Crystal  Space group  Case  Method  Result  experimental value
CsLuOF₂  P6₃/mmc, #194  no spin  DFT-HSE06  calculated minimum direct band gap 5.69 eV; density ρ 5.97 g cm⁻³  -
Sr₂MnAlAsO₃  P4/nmm, #129  -  DFT-r2SCAN  formation energy from the elements -2.49 eV/atom  -
YBC₃  Pmc2₁, #26  -  DFT-PBE  calculated VBM–CBM gap 0.00 eV  -
SrCaMn₂O₆  Pmn2₁, #31  -  DFT-PBEsol  density ρ 5.32 g cm⁻³  -
SnBrF  Cmce, #64  -  r²SCAN+rVV10  atomic volume 23.1 Å³ per atom  -
Bi₂OCl₂F₂  C2/m, #12  -  r²SCAN+rVV10  atomic volume 19.4 Å³ per atom  -
Zr₅Al₃C  P6₃/mcm, #193  -  DFT-r2SCAN  total magnetic moment per atom 0.00 μB per atom  -
Ca₃CoMnO₆  C2/c, #15  -  r²SCAN+U  atomic volume 11.5 Å³ per atom  Ca3CoMnO6 (R-3c): volume = 11.58 Å³/atom (diffraction)
CrMo2O6  P21/c  -  DFT-PBE  largest atom-resolved magnetic moment 2.22 μ_B; saturation magnetization 0.30 T; magnitude of the spin polarization at the Fermi level 13 %; energy advantage of parallel spin alignment over the best alternative arrangement 8.9 meV per magnetic atom  -
cubic tin monotelluride  -  -  r²SCAN+rVV10  atomic volume 31.7 Å³ per atom  volume = 31.11 Å³/atom (diffraction)
TeOF2  Pnma  -  r²SCAN+rVV10  density ρ 5.48 g cm⁻³; energy relative to competing phases 17 meV atom⁻¹; cohesive energy per atom 3.63 eV/atom  -
SiN2  Pa-3  -  DFT-r2SCAN  shear modulus 369 GPa; elastic modulus (E) 820 GPa  -